β-Nb2C in P-31m by r²SCAN+rVV10 => formation energy -0.6 eV/atom; vs experiment: Nb2C (α, orthorhombic): formation enthalpy -191.5 kJ/mol
BiMg2O2(AsO4) in Cmcm by r²SCAN => formation energy -2.1 eV/atom
ZnNa2GeO4 in No. 7, without spin polarization by r²SCAN => formation energy -1.9 eV/atom
EuSiO3 in No. 36 by r²SCAN => formation energy -3.1 eV/atom
Pd2Mg3Sr in No. 191 by r²SCAN => formation energy -0.5 eV/atom
B2 CoZr by GGA-PBE => formation energy -0.3 eV/atom; vs experiment: formation enthalpy -71.6 kJ/mol (298 K, direct synthesis calorimetry)
VLi4O4Cl in No. 4 by r²SCAN => formation energy -2.4 eV/atom
Te8IBr in No. 1 by r²SCAN+rVV10 => formation energy 0.0 eV/atom